Calculated properties

Task: estimate the hybrid DFT (HSE06) result for a neutral arsenic vacancy defect (v(As)) (site 5 of 5) in Al3Ga3PAs5 (Pm) (24-atom cell, from the pure elements) (remark: doubtful: it includes the strain energy of another functional's geometry).
Answer: energy of formation 3.78 eV

Q: What does DFT (r2SCAN) give for the (100) surface of SrCo2Ga2 (I4/mmm) (8.3 Å film)?
A: The mean nearest-neighbor separation is 2.489 angstrom, the film thickness (nucleus to nucleus) is 6.805 angstrom and the minimum interatomic distance is 2.341 angstrom.

Q: What does DFT-PBEsol give for Nb substituting for Al (next to 8 Al and 4 Ti) in TiAl2 (I41/amd) (1 in 16)?
A: The ΔE_sub is 0.76 eV.

Task: estimate the TPSS result for InSc3 (Pm-3m).
Answer: electronic density of states near the Fermi level (within about 0.4 eV) 1.425 states/eV per atom

Task: estimate the optB86b-vdW result for a (110)-oriented PtVHf2 surface (P4/mmm) (4.6 Å film) (remark: doubtful: it includes the strain energy of another functional's geometry).
Answer: surface formation energy 2.02 J/m²

Task: estimate the DFT-PBEsol result for Fe substituting for Cr in Cr2Pd9Zn (P4/mmm) (1 in 8) (remark: not the ground state; doubtful).
Answer: total spin moment ms of the cell 21.41 Bohr magnetons

Task: estimate the r²SCAN+SOC result for the neutral gold self-interstitial (Au(i)) in AlZn4Au3Sr2 (P-4m2) (30-atom cell).
Answer: electronic density of states near the Fermi level (within about 0.4 eV) 0.404 states/eV per atom

Task: estimate the DFT (r2SCAN) result for a (10-10)-oriented RuTiP surface (P-62m) (21.5 Å film).
Answer: electron work function 3.88 eV

Task: estimate the DFT (r2SCAN) result for nitrogen-site fluorine (F(N)) in pyrite-type palladium dinitride (Pa-3) (1 in 32).
Answer: total spin moment ms of the cell 1.995 Bohr magnetons and maximum spin magnetic moment on a single atom 0.820 Bohr magnetons

Task: estimate the HLE17 result for Y3PSb2 (I4/mmm).
Answer: electronic density of states near the Fermi level (within about 0.2 eV) 0.085 states/eV per atom

Q: What does TASK give for a neutral aluminum antisite on the molybdenum site (Al(Mo)) (next to 9 Al and 3 Pt) in Al9PtMo2 (R3) (48-atom cell) (remark: doubtful: the average over energy may be far from the value at the Fermi level itself, and can even change the other way)?
A: The electronic density of states near the Fermi level (within about 0.4 eV) is 0.284 states/eV per atom.

Q: What does DFT-PBEsol give for NbVO4 (I-4m2)?
A: The electronic density of states near the Fermi level (within about 0.4 eV) is 0.538 states/eV per atom, the spin polarisation near the Fermi level is 87.42 % and the maximum spin magnetic moment on a single atom is 1.439 Bohr magnetons.

Q: What does AM05 give for a neutral titanium antisite on the zirconium site (Ti(Zr)) in ZrTi2CrN4 (P4/mmm) (32-atom cell, from the pure elements) (remark: doubtful: it includes the strain energy of another functional's geometry)?
A: The energy of formation is -0.15 eV.

Q: What does r²SCAN+SOC give for oxygen-site fluorine (F(O)) (3-fold site) in ZnNiGeO4 (Cmcm) (12.5% F) (remark: not the ground state)?
A: The total spin moment ms of the cell is 3.011 Bohr magnetons, the maximum spin magnetic moment on a single atom is 1.686 Bohr magnetons and the largest magnitude of the atomic orbital moment μL is 0.084 Bohr magnetons.

Q: What does DFT-PBEsol give for Nb2SnZr7C4N6 (Cm) (middle pair) (remark: doubtful: the reference from which the result counts may be unsound)?
A: The energy change ΔE on forming the pair from isolated defects is -0.129 eV.

Q: What does DFT (LDA) give for PbHfMg2 (P4/mmm)?
A: The electronic density of states near the Fermi level (within about 0.4 eV) is 0.510 states/eV per atom.

Q: What does DFT-PBEsol give for a (100)-oriented triclinic cupric tungstate surface (4.6 Å film) (remark: not the ground state)?
A: The electron affinity χ is 4.97 eV.

Task: estimate the DFT-PBEsol result for a (11-20)-oriented film of VCrRbCl6 (about 9 Å thick).
Answer: maximum spin magnetic moment on a single atom 3.108 Bohr magnetons

Q: What does SOGGA give for a (100)-oriented Sc6GeTe5 surface (C2/m) (10.0 Å film)?
A: The electron work function is 3.37 eV.

Task: estimate the DFT-PBEsol result for a neutral calcium vacancy defect (v(Ca)) in YMg5Ca2 (I4/mmm) (32-atom cell, from the pure elements).
Answer: energy of formation 1.44 eV

Task: estimate the rev-vdW-DF2 result for WV2TiN2 (Imm2).
Answer: electronic density of states near the Fermi level (within about 0.2 eV) 0.801 states/eV per atom

Q: What does DFT (r2SCAN) give for uranium-site yttrium (Y(U)) in InCo2U2 (P4/mbm) (1 in 12)?
A: The ΔE_sub is -1.20 eV.

Q: What does vdW-DF2 give for a (101)-oriented ordered Li2S0.5Se0.5 surface (P4/mmm) (13.4 Å film)?
A: The electron affinity χ is 1.89 eV.

Q: What does vdW-DF-cx give for a two-dimensional crystal of ScSbSe3 (P21/m) (1 layer)?
A: The ionization potential is 5.46 eV.

Task: estimate the MVS result for Bi3YLa3Sb (Amm2).
Answer: calculated bandgap energy 0.00 eV

Q: What does r²SCAN+D3(BJ)-ATM give for a neutral gold antisite on the phosphorus site (Au(P)) in Au2PtBa6P (R3) (40-atom cell, from the pure elements)?
A: The energy of formation is 0.81 eV.

Task: estimate the DFT-PBEsol result for cobalt-site nickel (Ni(Co)) in ThCr2Si2-type Co2LaP2 (25% Ni).
Answer: cell parameter a 3.768 angstrom, unit-cell parameter c 10.87 angstrom, ⟨dNN⟩ (dopant site, 4-fold coordination) 2.219 angstrom and volumetric strain based on volume per atom 0.425 %

Q: What does OFR2 give for UPt2Sn (P63/mmc) (remark: doubtful: it includes the strain energy of another functional's geometry)?
A: The formation energy per atom is -0.56 eV/atom.

Q: What does PET-OMat-S (machine-learned potential) give for C15 Ni2Zr?
A: The formation energy per atom is -0.43 eV/atom.

Task: estimate the PET-MAD-S 1.6 (machine-learned potential) result for vanadium-site niobium (Nb(V)) in Cu3Au-type Ir3V (1 in 8).
Answer: ΔE_sub -0.54 eV

Task: estimate the DFT (LDA) result for zinc telluride (R-3m).
Answer: CBM effective mass 0.14 m0
In experiments on ZnTe (F-43m), the electron mass is 0.13 m_e.

Q: What does hybrid DFT (HSE06) give for a (001)-oriented Ir2ZrSi surface (Cmcm) (6.9 Å film)?
A: The electron work function is 4.61 eV.